Computed values

We ran rev-vdW-DF2 on WTi2ReS8 (space group P3m1) (remark: doubtful: it includes the strain energy of another functional's geometry) and found that its enthalpy of formation is -0.99 eV atom⁻¹.
We ran DFT-PBE on Hf1 O5 W1 (space group No. 26) (remark: doubtful) and found that its electron effective mass m* is 1.01 m_e.
We ran DFT-PBE on Sr2HfTiO6 (space group I4/m) and found that its electron effective mass m* is 0.77 m_e.
We ran DFT (r2SCAN) on KScTi2O6 (space group P4/mmm) (remark: doubtful) and found that its electron effective mass m* is 0.62 m_e.
We ran DFT (r2SCAN) on a freestanding sheet of S1 Se1 W1 and found that its CBM depth below vacuum is 3.68 eV.
When Mn1 P1 V1 (space group No. 129) ((110) in-plane biaxial strain of +1%) is calculated with MACE-MPA-0 (machine-learned potential), the volume is 12.0 Å^3/atom.
We ran GFN1-xTB (tight binding) on Ge1 Si3 (space group No. 115) ((100) in-plane biaxial strain of -1%) and found that its lowest zone-center optical phonon frequency (negative if imaginary) is 96.30 cm⁻¹.
Experimentally, Se (P3121) at ambient pressure has a volume of 27.26 Å³/atom (diffraction). When trigonal selenium (space group No. 154) (at a pressure of 6 GPa) is calculated with PBE+D3(BJ), the volume is 21.1 Å^3/atom.
We ran PET-OMat-S (machine-learned potential) on Al1 Ga1 N2 (space group No. 156) and found that its volume is 11.2 Å^3/atom.
Experimentally, unstrained SiC (4H, P63mc) has a = 3.079, c = 10.073 Å and a density of 3.16 g/cm³. We ran DFT-PBEsol on 4H-silicon carbide ((11-20) in-plane biaxial strain of -1.6%) and found that its a is 3.051 Å, its lattice parameter c is 9.933 Å, its density is 3.288 g/cm³, its mean NN distance is 1.867 Å, its shortest center-to-vertex distance in the Si coordination polyhedron is 1.866 Å and its maximum first-shell bond length around silicon is 1.880 Å.
When potassium tetrafluorocuprate(II) (space group No. 12) is calculated with DFT-PBE, the enthalpy of formation is -2.21 eV atom⁻¹.
We ran DFT-PBE on Ge1 O4 Ti1 (space group No. 30) and found that its enthalpy of formation is -2.30 eV atom⁻¹.
When Co3 Ge1 Ir1 Si3 (space group No. 146) (at a pressure of 7.5 GPa) is calculated with DFT-PBEsol, the a is 6.312 Å, the lattice parameter c is 7.848 Å, the density is 9.677 g/cm³ and the mean NN distance is 2.330 Å.
When Cd1 Hg1 Te2 (space group No. 115) is calculated with PBE+D3(BJ), the C44 is 17.21 GPa, the VRH Poisson's ratio is 0.364, the longitudinal wave speed c_L in a polycrystal is 2.884 km s⁻¹, the shear sound speed (polycrystalline) is 1.332 km s⁻¹ and the Debye temperature (elastic) is 136.1 K.
We ran DFT-PBE on B4 Ca1 Co6 (space group No. 191) and found that its enthalpy of formation is -0.16 eV atom⁻¹.
We ran DFT-PBEsol on Mg1 Se4 Zn3 (space group No. 6) and found that its hole eff. mass (directional harmonic avg.) is 0.307 m_e.
When Al2 As5 Ga2 In1 (space group No. 8) is calculated with PET-OMAD-S (machine-learned potential), the volume is 23.8 Å^3/atom.
As measured, Fe (Im-3m) has a bulk modulus of 170 GPa (α). When bcc Fe (space group Im-3m) is calculated with SevenNet-0 (machine-learned potential), the compression modulus is 96 GPa.
We ran PBE+D3(BJ) on Se1 Te1 W1 (space group No. 164) and found that its a is 3.388 Å, its lattice parameter c is 13.28 Å, its density is 9.824 g/cm³ and its mean NN distance is 2.604 Å.
As measured, ZrO2 (P42/nmc) has a volume of 11.16 Å³/atom (diffraction). We ran DFT-PBE on tetragonal zirconium dioxide and found that its volume is 11.5 Å^3/atom.
Experiment gives unstrained Ag3AsS3 (R3c) a smallest direct gap of 2.17 eV (optical absorption). When silver thioarsenite (space group No. 161) (-3.6% (0001) biaxial strain, out-of-plane dimension fixed) is calculated with DFT-PBE, the calculated minimum direct band gap is 1.209 eV.
When Al1 Ga2 O6 Sc1 (space group No. 8) is calculated with MACE-MPA-0+D3(BJ) (machine-learned potential), the volume is 10.3 Å^3/atom.
Experimentally, InSb (F-43m) has a Knoop hardness of 2.2 GPa (sphalerite, 25 g load), a longitudinal speed of sound of 3.4 km/s, a transverse speed of sound of 1.91 km/s (293 K) and a Debye temperature of 202 K. We ran PW91 on zinc-blende InSb (space group F-43m) and found that its empirically estimated Vickers hardness is 3.039 GPa, its longitudinal wave speed c_L in a polycrystal is 3.442 km s⁻¹, its shear sound speed (polycrystalline) is 1.923 km s⁻¹ and its Debye temperature (elastic) is 192.9 K.
When Cd2 Mg1 O4 Zn1 (space group No. 156) is calculated with HSEsol, the calculated minimum direct band gap is 1.403 eV.